Simulation summary

Q: What does DFT-PBEsol give for Ge on the Si site in β-silicon nitride (1-in-12 replacement)?
A: The length of lattice vector a is 7.658 Å, the c is 2.925 Å, the avg. dopant–NN distance (4 neighbors) is 1.823 Å and the per-atom volume change ΔV/V0 is 1.380 %.

Q: What does DFT-PBE give for D022 VNi3?
A: The density of states N(E) averaged over approximately EF ± 0.2 eV is 0.701 states/eV per atom and the avg. Fermi velocity vF is 2.620 10⁵ m/s.

Q: What does DFT-PBE give for triclinic In2Ga3AlAsP5 (P1)?
A: The electron effective mass m* is 0.09 m0.

Q: What does SevenNet-l3i5 (machine-learned potential) give for MnCoPdNi (Pmmm)?
A: The formation energy is -0.02 eV per atom.

Q: What does DFT-PBE give for a neutral P-site vacancy in tetragonal ordered Ga0.5Al0.5P (P-4m2) (32-atom supercell)?
A: The average outward displacement of the defect's nearest neighbors is -0.182 Å and the largest host-atom relaxation distance is 0.249 Å.

Task: estimate the LAK result for orthorhombic CoNi2PdSi8 (Pmm2).
Answer: calculated VBM–CBM gap 0.00 eV

Task: estimate the r2SCAN+rVV10 result for Ag on the Co site in monoclinic H2CoO2 (C2/m) (1-in-6 replacement) (remark: doubtful: the moment doesn't fit the electron count, so bands are partly filled on this k-mesh).
Answer: total spin moment ms of the cell 3.25 μB and largest local magnetic moment (spin contribution) 2.707 μB

Q: What does mBJ give for monoclinic HfVS4 (Pc)?
A: The largest local magnetic moment (spin contribution) is 1.051 μB.

Q: What does DFT-PBE give for hexagonal Ti3Co3Si2Ge (P-6)?
A: The ρ_calc is 6.256 g/cm3, the mean nearest-neighbour distance is 2.423 Å, the length of lattice vector a is 6.096 Å, the c is 3.705 Å, the Ge–neighbour distance averaged over the 9 closest atoms is 2.544 Å and the Si–neighbour distance averaged over the 9 closest atoms is 2.468 Å.

Task: estimate the DFT-PBE result for Ba2SrTi3O9 (P-3m1) (remark: doubtful: it includes the strain energy of another functional's geometry).
Answer: mixing enthalpy with respect to Pm-3m BaTiO3 and Pm-3m SrTiO3 3.850 meV atom⁻¹

Task: estimate the DFT-PBE result for orthorhombic germanium monotelluride (GeTe) (Pnma).
Answer: formation energy -0.08 eV per atom
In the lab, GeTe (R3m) shows a formation enthalpy of -49.5 kJ/mol, or -0.2565 eV/atom (powder, 298 K).

Q: What does DFT-PBE give for the rhombohedral Cu3Zn(11-20) surface (R-3m) (slab thickness = 7.6 Å)?
A: The density of states N(E) averaged over approximately EF ± 0.2 eV is 0.294 states/eV per atom.

Task: estimate the DFT-PBE result for Mg on the Na site in tetragonal sodium lanthanum oxide (NaLaO2) (I41/amd) (1-in-8 replacement).
Answer: length of lattice vector a 4.782 Å, c 11.83 Å, avg. dopant–NN distance (4 neighbors) 2.081 Å and per-atom volume change ΔV/V0 1.039 %

Task: estimate the HSE03 result for monoclinic lead metagermanate (PbGeO3) (Cm).
Answer: calculated VBM–CBM gap 0.47 eV
Measurements on PbGeO3 (phase not stated) find an optical gap of 3.94 eV (powder, nanostructure, flower-like microstructures of nanorods 100-300 nm wide, optical absorption edge).

Q: What does DFT-PBEsol give for the (110) surface of ScInN2 (P4/mmm) (11.5 Å film)?
A: The work function is 3.98 eV.

Task: estimate the DFT-PBE result for tetragonal lanthanum oxychloride (remark: doubtful: it includes the strain energy of another functional's geometry).
Answer: formation energy -3.27 eV per atom
In experiments on LaOCl (P4/nmm), the formation enthalpy is -3.524 eV/atom (298 K).

Q: What does PET-OMAD-S (machine-learned potential) give for InAlSTe (C2)?
A: The formation energy is -0.35 eV per atom.

Task: estimate the PW91 result for As on the Ge site in trigonal ordered Ge0.25Si0.75 (P3m1) (biaxial ε∥ = -1.5% on (0001), doping level 1/9) (remark: doubtful: it includes the strain energy of another functional's geometry).
Answer: substitutional energy 0.48 eV

Q: What does DFT (LDA) give for a sheet of 1T-TiSe2 (P-3m1) (1 layer)?
A: The density of states N(E) averaged over approximately EF ± 0.2 eV is 0.321 states/eV per atom.

Q: What does DFT-PBEsol give for Pb substituting for Sb (site 2 of 2) in a sheet of GeSb2SeTe3 (under +1% of biaxial strain in its plane, 1 in 8)?
A: The length of lattice vector a is 4.167 Å, the distance between the outermost atomic planes is 10.80 Å, the avg. dopant–NN distance (6 neighbors) is 3.137 Å and the change in the in-plane area per atom is 0.000 %.

Q: What does DFT (LDA) give for Te on the P site in trigonal Ga3NPAs (P3m1) (1-in-4 replacement)?
A: The length of lattice vector a is 3.715 Å, the c is 9.152 Å, the avg. dopant–NN distance (4 neighbors) is 2.585 Å and the per-atom volume change ΔV/V0 is 4.543 %.

Q: What does HSE06@PBE give for monoclinic ordered Ga0.8Al0.2Sb (Cm)?
A: The calculated largest eigenvalue gap in the neighborhood of the Fermi level is 0.890 eV and the calculated HOMO-LUMO energy gap ΔEHL is 0.890 eV.
Experiment gives Ga0.8Al0.2Sb (alloy, F-43m) a band gap of 0.94 eV (300 K, cast ingot, p-type 8.6e17 to 2.8e18 cm-3, optical).

Q: What does DFT-PBEsol give for the (11-20) facet of rhombohedral digallium tritelluride (Ga2Te3) (R-3m) (slab thickness = 4.1 Å)?
A: The electron affinity χ is 4.35 eV.

Q: What does DFT-PBE give for the (10-10) surface of wurtzite MgTe (P63mc) (4.0 Å film)?
A: The surface energy is 0.25 J/m2.

Q: What does DFT-PBE give for a neutral Al-site vacancy (site 5 of 6) in trigonal Al6P5As (P3m1) (36-atom supercell) (remark: doubtful)?
A: The calculated largest eigenvalue gap in the neighborhood of the Fermi level is 1.056 eV.

Q: What does DFT-PBE give for a neutral vanadium-site vacancy in CaCl2-type vanadium dioxide (24-atom supercell)?
A: The density of states N(E) averaged over approximately EF ± 0.4 eV is 0.308 states/eV per atom, the degree of spin polarisation around EF is 63.51 %, the total spin moment ms of the cell is 2.996 μB and the largest local magnetic moment (spin contribution) is 0.972 μB.

Task: estimate the DFT-r2SCAN result for Ti5Si3 (P63/mcm).
Answer: density of states N(E) averaged over approximately EF ± 0.4 eV 0.634 states/eV per atom

Task: estimate the DFT (LDA) result for the orthorhombic TiPtSi2(100) surface (Pmn21) (slab thickness = 8.1 Å).
Answer: calculated VBM–CBM gap 0.00 eV

Q: What does DFT (LDA) give for the (110) facet of cubic niobium monoxide (NbO) (Pm-3m) (slab thickness = 4.0 Å)?
A: The surface energy is 3.27 J/m2.

Task: estimate the PET-OMat-S (machine-learned potential) result for orthorhombic BaHfTe3 (Pnma).
Answer: wavenumber of the lowest-lying optical phonon at the Brillouin zone centre (negative if imaginary) 15.93 cm-1

Task: estimate the DFT-PBE result for the cubic LaIn3(111) surface (Pm-3m) (slab thickness = 11.1 Å).
Answer: work function 3.56 eV

Q: What does DFT-PBEsol give for Co on the Ru site in tetragonal RuCuAl4 (I422) (1-in-4 replacement)?
A: The substitutional energy is 0.19 eV.